DFT results

crystal; symmetry; system; theory; remark; result; measured
IrNi3SiGe3; Pm; -; MACE-MPA-0 (machine-learned potential); -; softest optical mode frequency at q = 0 (negative if unstable) 92.30 1/cm; -
BaSr2Ru3O9; P4/mmm; +1% biaxial strain parallel to (100); GGA-PBEsol; -; avg. in-plane stress (+ = tension) 3.945 GPa; -
CdZn2S3; P3m1; -1.5% uniaxial strain along [11-20]; GGA-PBE; -; "energy difference ΔE with respect to the unstrained lattice 1.288 meV atom⁻¹; uniaxial stress σ (positive in tension) -1.075 GPa"; -
BaSrTi2O6; P4/mmm; -; vdW-DF; doubtful; harmonic mean of the directional hole effective masses 1.184 m_e; -
Mn2PdZn; P4/mmm; -0.5% biaxial strain parallel to (001); PET-OMat-S (machine-learned potential); -; V/N 15 Å^3/atom; -
ZrCu; P-6m2; -; r2SCAN meta-GGA; -; V/N 18 Å^3/atom; -
WSnHfSe6; P3m1; -; LAK; doubtful: it includes the strain energy of another functional's geometry; heat of formation -0.6 eV per atom; -
Y2InAs3; P-6m2; on the lattice of Y2GaAs3; GGA-PBEsol; -; "average nearest-neighbour interatomic distance 2.823 Å; average distance from the In site to its 6 nearest neighbors 2.815 Å"; -
ScAlAs2; P4/mmm; -; GGA-PBEsol; -; "second-order elastic constant C33 168.1 GPa; second-order elastic constant C44 26.10 GPa; Poisson's ratio from the Hill-averaged bulk and shear moduli 0.283; longitudinal sound velocity vl (polycrystalline) 5.538 km s⁻¹; shear sound speed (polycrystalline) 3.045 km s⁻¹; Debye temperature derived from elastic moduli 376.7 K"; -
Ru3PtPdNi; Pmm2; -; GGA-PBE; -; V/N 14 Å^3/atom; -
Na4B2O5; C2/c; -; GGA-PBE; -; V/N 12 Å^3/atom; volume 11.42 Å³/atom (diffraction)
Fe2CoNi; Fm-3m; -; SevenNet-l3i5 (machine-learned potential); -; softest optical mode frequency at q = 0 (negative if unstable) 157.1 1/cm; -
ZrSnSe4; Cmmm; under an applied pressure of 4.5 GPa; r2SCAN meta-GGA; -; "first-shell Se bond distance (max.) 2.705 Å; ΔV/V -5.971 %"; -
Pt4S3Se3Te2; Pm; uniaxial strain ε = +4.5% along [100]; PBE+D3(BJ); -; "a 5.085 Å; b 3.741 Å; c-axis lattice parameter 12.98 Å; mass density 9.204 g/cm³; average nearest-neighbour interatomic distance 2.488 Å; minimum distance from Te to its nearest neighbors 2.638 Å"; -
NbWGeSi3; Cm; -; GGA-PBEsol; -; V/N 14 Å^3/atom; -
Sb4P3Cl3; Cm; -; GGA-PBE; -; avg. 1NN shell distance (Sb site) 2.689 Å; -
Ga5PAs3Sb; Cm; -; PBE+D3(BJ); -; V/N 24 Å^3/atom; -
NbSeTe; P3m1; -2.4% biaxial strain parallel to (0001); PBE+D3(BJ); -; "electronic DOS in a window of about ±0.4 eV centered on the Fermi energy 0.782 states/eV per atom; energy difference ΔE with respect to the unstrained lattice 14.26 meV atom⁻¹; avg. in-plane stress (+ = tension) -4.041 GPa"; -
Te; C2/m; under an applied pressure of 4 GPa; AM05; -; V/N 27 Å^3/atom; Te (P3121) at ambient pressure: volume 33.94 Å³/atom (diffraction)
TlNiSb2; P-4m2; on the lattice of TlAlSb2; GGA-PBEsol; -; "average nearest-neighbour interatomic distance 2.632 Å; average distance from the Ni site to its 4 nearest neighbors 2.433 Å"; -
Sc5InN6; P2/m; uniaxial strain ε = +1% along [010]; PBEsol0; -; calculated lowest direct band-gap energy E_dir 2.184 eV; -
RbFeF4; P4/mmm; -; SCAN; -; net spin moment 0.0 Bohr magnetons per atom; -
delafossite CuInO2; R-3m; +0.5% biaxial strain in the (10-10) plane; GGA-PBEsol; doubtful; harmonic mean of the directional hole effective masses 2.311 m_e; -
rutile FeF2; -; uniaxial strain ε = +1% along [001]; GGA-PBE; doubtful; softest optical mode frequency at q = 0 (negative if unstable) 83.67 1/cm; -